Calculated properties

[DFT (PBE)] magnesium zinc oxide (MgZnO2) (space group P3m1, trigonal), +1.6% axial strain in the [0001] direction: harmonic average of the effective mass of holes over crystal directions = 0.970 m₀, strain energy = 1.128 meV per atom, stress along the uniaxial loading direction (positive for tension) = 2.030 GPa
[DFT (PBE)] AlInO3 (space group R-3c): elastic Debye temperature θ_D = 521.8 K
[MACE-MPA-0 (machine-learned potential)] Al2PAs (space group R3m, rhombohedral), cell parameters taken from Ga2PAs (remark: without LO-TO splitting): highest phonon wavenumber at q = 0 (without LO–TO splitting) = 390 cm^-1
[DFT (LDA)] Cd4Hg2SSe5 (space group P3m1, trigonal): E_f = -0.44 eV atom⁻¹
[DFT (LDA)] paraguanajuatite (Bi2Se3): atomic volume = 27.2 A^3/atom [measured: volume = 28.38 Å³/atom (diffraction)]
[SevenNet-0 (machine-learned potential)] SnSi5C6 (space group C2, monoclinic), (100) biaxial strain, ε = +1.6%: atomic volume = 11.6 A^3/atom
[PW91] hafnium zirconium titanium nitride (Hf2ZrTiN4) (space group P2/m, monoclinic): density of electronic states g(E) within roughly 0.2 eV on either side of the Fermi level = 0.369 states/eV per atom
[DFT (PBE)] hafnium titanium oxide (HfTi3O8) (space group P2, monoclinic), (001) biaxial strain, ε = +2.25%: maximum distance from O to its first-shell neighbors = 2.246 Å, perpendicular strain ε_⊥ along the (001) normal = -1.866 %
[DFT (r2SCAN)] zincblende AlP, under +3.38% shear between [110] and [001]: strain energy = 4.897 meV per atom, shearing stress = 2.259 GPa
[DFT (PBEsol)] lead germanide (PbGe7) (space group Pmm2, orthorhombic): atomic volume = 24.9 A^3/atom
[r²SCAN+rVV10] Co2NiPtGe2Si2 (space group Pmm2, orthorhombic) (remark: doubtful): density of electronic states g(E) within roughly 0.4 eV on either side of the Fermi level = 0.352 states/eV per atom, spin polarisation near the Fermi level = -48.21 %
[DFT (PBE)] lanthanum lutetium aluminum oxide (LaLuAl2O6) (space group I-42m, tetragonal), +2% axial strain in the [110] direction: atomic volume = 10.8 A^3/atom
[SevenNet-l3i5 (machine-learned potential)] rubidium tin oxide (Rb2Sn2O5) (space group P4/mmm, tetragonal) (remark: without LO-TO splitting): highest phonon wavenumber at q = 0 (without LO–TO splitting) = 676 cm^-1
[DFT (PBEsol)] Sn2GeTe3 (space group P-3m1, trigonal): E_f = -0.24 eV atom⁻¹
[PBE+D3(BJ)] ZnGeN2 (space group P-6m2, hexagonal): theoretical density = 5.318 g/cc, mean distance to the closest neighbouring atom = 1.879 Å, unit-cell parameter a = 3.254 Å, lattice parameter c = 5.653 Å, mean distance d_avg of the 3 nearest atoms from the Ge site = 1.879 Å
[DFT (LDA)] In4TeSe2S (space group P3m1, trigonal) (remark: doubtful: the gap is so narrow that the bands may be crossed or inverted): calculated minimum vertical band gap = 0.080 eV
[DFT (PBEsol)] Cs2PdI2F4 (space group C2/m), -1% uniaxial strain along [010] (remark: doubtful): conduction-band effective mass = 0.20 m₀
[GW (G0W0 from PBE)] B2 RbI, +2% (001) biaxial strain, out-of-plane dimension fixed: calculated minimum vertical band gap = 5.655 eV [measured: unstrained RbI (Fm-3m): band gap = 6.24 eV (from Wannier series limit, n=1 and 2 lines, optical exciton series)]
[DFT (PBE)] Al2PSb (space group R3m, rhombohedral): E_f = -0.31 eV atom⁻¹
[DFT (PBE)] NaY2Zn8In intermetallic (space group Pmm2, orthorhombic): maximum distance from Zn to its first-shell neighbors = 3.221 Å
[DFT (PBEsol)] In (space group P6/mmm, hexagonal): atomic volume = 26.3 A^3/atom [measured: In (I4/mmm): volume = 25.49 Å³/atom (diffraction)]
[DFT (PBE)] CuAu-I ordered InGaAs2, +1.5% (001) biaxial strain, out-of-plane dimension fixed: mean distance to the closest neighbouring atom = 2.583 Å, minimum distance from In to its nearest neighbors = 2.675 Å, maximum distance from In to its first-shell neighbors = 2.675 Å
[MACE-MPA-0+D3(BJ) (machine-learned potential)] zinc lead oxide (ZnPb3O4) (space group P4mm, tetragonal): atomic volume = 18.4 A^3/atom
[GLLB-SC] zinc sulfide (ZnS) (space group P3m1, trigonal): conduction-band effective mass = 0.20 m₀ [measured: ZnS (phase not stated): electron mass = 0.28 m_e (at Γ)]